Computed values

GAM run on MgPd2Sb [Immm] finished: computed energy band gap = 0.00 eV
HSE06 hybrid DFT run on zinc-blende boron monophosphide [F-43m], -3.6% biaxial strain parallel to (111), zero out-of-plane strain finished: computed energy band gap = 1.73 eV [measured: unstrained BP (F-43m): band gap = 2.1 eV]
DFT (PBEsol) run on Tl3MgBa [I-4m2] finished: computed energy band gap = 0.00 eV
HSE06 hybrid DFT run on AlCsSe3 [Cc], +1.6% biaxial strain parallel to (001), zero out-of-plane strain finished: computed energy band gap = 2.84 eV
HISS run on Bi3AuFe [P21/m] finished: computed energy band gap = 0.00 eV
DFT (PBEsol) run on Co5In3 [Im-3m] finished: computed energy band gap = 0.00 eV
HISS run on GaAgMg2Te4 [I-42m], +3% uniaxial strain parallel to [001] finished: computed energy band gap = 2.56 eV
PBEsol+D3(BJ) run on BaZnO2 (barium zinc oxide) [P3121] finished: computed energy band gap = 2.32 eV